Simulation summary

Q: What does r2SCAN and r2SCAN+rVV10 give for SnSbBS4 in P21, No. 4 (remark: signs depend on the cell's orientation)?
A: The 41 component of the linear electro-optic tensor r is 0.26 pm/V and the 32 component of the linear electro-optic tensor r is -0.14 pm/V.

Task: estimate the DFT-r2SCAN result for HoPS in Pnma, No. 62 (evaluated at temperature T = 600 K).
Answer: median heat-carrier MFP 14 nm, median vg of heat-carrying phonons 2.4 km/s and median lifetime of the phonons responsible for heat conduction 5.9 ps

Task: estimate the r2SCAN+rVV10 result for beta-CuI in P-3m1, No. 164 (remark: without LO-TO splitting).
Answer: top zone-centre optical mode 169 cm⁻¹
When CuI (F-43m) is measured, the highest zone-centre phonon is 126 cm⁻¹ (300 K, inelastic neutron scattering).

Task: estimate the r2SCAN+U result for NiNb2O6 in P321, No. 150 (evaluated at temperature T = 300 K).
Answer: median heat-carrier MFP 33 nm, median vg of heat-carrying phonons 3.4 km/s and median lifetime of the phonons responsible for heat conduction 8.7 ps

Q: What does DFT-r2SCAN give for ScMo2AlC2 in P63/mmc, No. 194?
A: The ħΩ_p is 2.8 eV, the rms electron speed at EF is 0.27 ×10⁶ m/s, the density of states at the Fermi level for both spins is 0.52 per eV per atom, the electron-phonon coupling parameter λep is 0.61, the electron–phonon transport coupling constant λtr is 0.65 and the energy below which phonons contribute 50% of the transport coupling constant λtr is 22 meV.

Q: What does r2SCAN + SOC give for conduction electrons in ZnZr(SO4)3 in R3c, No. 161 (remark: The electrons are so heavy that they may hop rather than move in bands, which the calculation assumes)?
A: The thermopower S with 1e+18 carriers/cm³ at 300 K is -711 μV K⁻¹, the thermopower S with 1e+19 carriers/cm³ at 300 K is -512 μV K⁻¹, the thermopower S with 1e+20 carriers/cm³ at 300 K is -314 μV K⁻¹ and the thermopower S with 1e+21 carriers/cm³ at 300 K is -111 μV K⁻¹.

Q: What does HSE06 + SOC give for holes in the valence band of SnSe2 in R-3m, No. 166?
A: The thermopower S with 1e+18 carriers/cm³ at 300 K is 722 μV K⁻¹, the thermopower S with 1e+19 carriers/cm³ at 300 K is 524 μV K⁻¹, the thermopower S with 1e+20 carriers/cm³ at 300 K is 327 μV K⁻¹ and the thermopower S with 1e+21 carriers/cm³ at 300 K is 141 μV K⁻¹.

Task: estimate the DFT-r2SCAN result for BaSbO2Cl in Cmcm, No. 63.
Answer: high-frequency dielectric constant 3.76, ionic contribution to the dielectric constant 6.67, index of refraction 1.94, birefringence Δn 0.141, below-gap reflectance 0.102 and optical polarizability 12.1 Å³ per formula unit

Task: estimate the DFT-r2SCAN result for BaSr2Y6O12 in P-6, No. 174.
Answer: position of the strongest infrared absorption band 267 cm⁻¹, maximum IR mode intensity 5551 km/mol, sum of IR intensities 17341 km/mol and maximum polar-mode LO frequency ωLO 614 cm⁻¹

Task: estimate the HSE06 + SOC result for Cu2ZnSnTe2Se2 in C2.
Answer: thermopower of the undoped material at 300 K assuming DOS-proportional scattering -822 μV K⁻¹, thermopower of the undoped material at 600 K assuming DOS-proportional scattering -404 μV K⁻¹ and thermopower of the undoped material at 900 K assuming DOS-proportional scattering -269 μV K⁻¹

Task: estimate the HSE06 + SOC result for holes in the valence band of paralaurionite (Pb(OH)Cl).
Answer: thermopower S with 1e+18 carriers/cm³ at 600 K 662 μV K⁻¹, thermopower S with 1e+19 carriers/cm³ at 600 K 464 μV K⁻¹, thermopower S with 1e+20 carriers/cm³ at 600 K 268 μV K⁻¹ and thermopower S with 1e+21 carriers/cm³ at 600 K 92 μV K⁻¹

Q: What does DFT-r2SCAN give for Li4P2O8·4H2O in P21/c, No. 14 (remark: has imaginary modes)?
A: The high-frequency dielectric constant is 2.28, the index of refraction is 1.51, the birefringence Δn is 0.050, the below-gap reflectance is 0.041, the optical polarizability is 17.3 Å³ per formula unit and the maximum polar-mode LO frequency ωLO is 3710 cm⁻¹.

Task: estimate the DFT-r2SCAN result for CaRhIn4 in Pmma, No. 51.
Answer: ħΩ_p 3.7 eV, rms electron speed at EF 0.78 ×10⁶ m/s, ħω_ln 11 meV, Allen–Dynes root-mean-square phonon frequency ω2 13 meV, Eliashberg function moment 2∫ω α²F(ω) dω 36 meV² and phonon energy at which the cumulative electron-phonon coupling λ(ω) reaches half its total 11 meV

Q: What does DFT-HSE06 give for wurtzite InN?
A: The high-frequency dielectric constant is 7.31, the index of refraction is 2.70, the birefringence Δn is 0.038, the below-gap reflectance is 0.212 and the optical polarizability is 5.05 Å³ per formula unit.
Experimentally, it has an electronic permittivity of 8.4 and a refractive index of 2.8 (wurtzite, at 555 nm, 300 K).

Task: estimate the DFT-r2SCAN result for InGa7N8 in Cm.
Answer: upper limit of the phonon spectrum 725 cm⁻¹, highest LO phonon frequency at Γ 725 cm⁻¹, phonon band centre 407 cm⁻¹, θD (from mean phonon frequency) 781 K, maximum phonon gap 184 cm⁻¹ and zero-point energy 75.7 meV/atom

Q: What does r2SCAN+rVV10 give for Tl3AsS4 in Pnma, No. 62?
A: The constant-volume specific heat capacity at 298 K is 0.229 J/g·K.